Simulation summary

* γ-TaNO: PBE0@PBE calculated smallest direct gap 4.385 eV [experiment: smallest direct gap = 2.59 eV (powder, optical)]
* MgZn3O4 (Amm2), (010) surface, 7.8 Å film: DFT-PBEsol (remark: doubtful: the gap is so narrow that the bands may be crossed or inverted) calculated smallest direct gap 0.089 eV [experiment: MgZn3O4 (alloy, P63mc): band gap = 3.83 eV (film, optical absorption)]
* 14H-CdI2 (P3m1), sheet, 1 layer: PBE+D3(BJ) calculated smallest direct gap 2.657 eV [experiment: CdI2 (P63mc): smallest direct gap = 3.8 eV (at an unstated temperature, by optical reflectivity, on a single crystal)]
* BaZnPF (P4/nmm), (100) surface, 6.3 Å film: HSE06@PBE calculated smallest direct gap 1.627 eV
* InGaAlAs₃ (Imm2), (010) surface, 10.4-Å-thick slab: r2SCAN+D3(BJ) calculated smallest direct gap 1.427 eV
* BiSbSeTe2 (R3m): DFT-HSE06 calculated smallest direct gap 0.469 eV
* GeSSe (P3m1), two-dimensional crystal, 1-layer: r2SCAN+D3(BJ) calculated smallest direct gap 0.968 eV
* Cd₂STe (P3m1), (112̄0) surface, 4.3-Å-thick slab: DFT-HSE06 calculated smallest direct gap 3.208 eV
* 2H beta-gallium selenide, two-dimensional crystal, number of layers: 4: HSE06@PBE calculated smallest direct gap 1.847 eV [experiment: bulk GaSe (P63/mmc): smallest direct gap = 1.97 eV (powder, diffuse reflectance)]
* NaInSe2 (R-3m), (11-20) surface, 6.0 Å film: HSE06@PBE calculated smallest direct gap 1.823 eV
* Al₃P₂As (P3m1), (112̄0) surface, 9.8-Å-thick slab: DFT (LDA) calculated smallest direct gap 0.994 eV
* NaLaOSe (R3m), (11-20) surface, 16.0 Å film: DFT-PBE calculated smallest direct gap 1.698 eV